Crystal & Symmetry & Case & Functional & Remark & Result & experimental value \\
\hline
MnNi$_5$ & No. 65 & - & revTPSS & - & net magnetization 1.06 μ_B/atom & - \\
NaCl-type MgSe & - & - & the Wannier-Mott model (on r2SCAN's masses and permittivity) & by the Wannier-Mott model & calculated exciton binding energy included in the optical gap 0.05 eV & - \\
Fe$_2$Co$_3$Si(131) surface & No. 65 & - & r²SCAN & - & surface energy 2.36 J/m2 & - \\
Fe$_3$Sn$_7$ & No. 229 & - & r²SCAN & - & modulus of rigidity 27 GPa; tensile modulus 69 GPa & - \\
LuGaO$_3$ & No. 185 & - & derived from a search for surface states (r2SCAN) & - & surface-to-bulk band gap ratio (semilocal DFT) 96 % & - \\
tetragonal SrSnO3 & I4/mcm & - & HSE06 & - & enthalpy of formation -2.27 eV atom⁻¹ & - \\
alpha-MoSi2 & I4/mmm & (110) surface & RPBE & - & E$_{ad}$ of N using RPBE -0.82 eV & - \\
2H-MoTe$_2$(0001) surface & No. 194 & - & r2SCAN+rVV10 & - & surface energy 0.19 J/m2 & - \\
Mn2CoGe & Imm2 & - & r²SCAN & - & cell volume per atom 13.1 Å^3/atom & - \\
Cu$_4$ZrTe$_4$ & No. 121 & - & the study of doping limits (r2SCAN+rVV10, against HSE06's band edges) & - & n-type doping limit below the CBM 0.951 eV; p-type doping limit above the VBM 0.10 eV & - \\
tetragonal Na$_3$PS$_4$ & No. 114 & - & an optimally tuned hybrid & - & calculated energy gap 4.44 eV & band gap = 4.05 eV (powder, UV-vis diffuse reflectance) \\
Bi$_{17}$In$_6$AsO$_{36}$ & No. 1 & - & r2SCANh & - & net magnetization 0.00 μ_B/atom & - \\
Sr$_2$HfO$_4$ & No. 138 & Na-on-Sr substitution (Na$_{Sr}$) & derived from HSE06, and from the study of a defect (r2SCAN, against HSE06's band edges, with one trapped carrier's self-interaction removed) & - & impurity acceptor level depth, measured from the closest band edge 1.13 eV & - \\
SrIrBe & No. 129 & - & r2SCAN+rVV10 & - & enthalpy of formation -0.23 eV atom⁻¹ & - \\
PdIrO4 & P2/m & (10-1) surface & the study of a molecule's splitting in DFT (r2SCAN, on a path from the gas that only a learned potential relaxed) & on (10−1) & kinetic barrier to dissociative adsorption of H$_2$ gas with the r2SCAN meta-GGA 0 eV & - \\
Ag2HgGeO4 & Fmm2 & - & r²SCAN & - & net magnetization 0.00 μ_B/atom & - \\
monoclinic PdSe$_2$ & - & Na in an interstitial position (Na$_{i}$) & a hydrogen-like model (on r2SCAN's band mass) & a hydrogen-like estimate & position of the defect's donor level below E$_{CBM}$ 0.01 eV; depth of the defect's deepest level from the nearer band edge 0.01 eV & - \\
Sr4CdO5 & I4/m & - & PBE0 & - & calculated energy gap 4.42 eV & - \\
Li$_4$Ag$_4$Au(110) surface & No. 139 & - & RPA, on RPBE's structures & - & E$_{ads}$^RPA(OH) -0.93 eV & - \\
ScGeTe$_4$ & No. 36 & - & r2SCAN+rVV10 & - & cell volume per atom 29.7 Å^3/atom & - \\
Pb$_2$WO$_5$(11$\bar{1}$) surface & No. 12 & - & r2SCAN+rVV10 & - & ionization potential 5.64 eV & - \\
ordered CuIn$_{0.5}$Al$_{0.5}$Se$_{0.5}$S$_{1.5}$ & No. 1 & - & DD-r2SCANH with spin-orbit coupling & - & DD-r²SCANH E$_g$(min. direct) − E$_g$(fundamental) 0.00 eV & - \\
PdTl(20$\bar{2}$1) surface & No. 194 & - & r²SCAN & - & work function Φ 3.93 eV & - \\
Zr$_8$C$_5$(01$\bar{1}$2) surface & No. 166 & - & RPBE & - & adsorption energy of CO calculated with the RPBE functional -3.458 eV & - \\
BaCoSiO$_4$ & No. 173 & - & HSEsol & the magnetic order is undecided & net magnetization 0.00 μ_B/atom & - \\
LiCuAl2Te4 & I-4 & (100) surface & the study of adsorption in HSE06+D4 (starting from r2SCAN's structures) & - & E$_{ads}$ of CO (HSE06+D4) -0.69 eV & - \\
Ti$_6$ZnSb(111) surface & No. 200 & - & r²SCAN & - & surface energy 1.74 J/m2 & - \\
ordered Mg$_{0.5}$Hg$_{0.5}$Se & No. 31 & - & r2SCAN+rVV10 & - & modulus of rigidity 15 GPa; tensile modulus 40 GPa & - \\
beta-Mn-type Mo$_3$Al$_2$C(221) surface & - & - & r²SCAN & - & surface energy 2.27 J/m2 & - \\
ordered CdTe$_{0.5}$Se$_{0.25}$S$_{0.25}$ & No. 121 & Be in an interstitial position (Be$_{i}$) & the study of a defect (r2SCAN+rVV10, against HSE06's band edges) & - & energy of formation of the defect with the Fermi energy at the gap centre, in the growth limit that favours it 1.61 eV; interstitial E$_f$ at E$_F$ = E$_g$/2 (elemental chemical potential) 0.71 eV & - \\
Zr$_2$PdGa$_3$(010) surface & No. 8 & - & r²SCAN & - & work function Φ 4.39 eV & - \\
LaCrSb3 & Pbcm & - & r2SCAN+rVV10 & - & incompressibility 67 GPa & bulk modulus = 79.8 GPa (orthorhombic Pbcm, 300 K, synchrotron powder XRD in diamond anvil cell) \\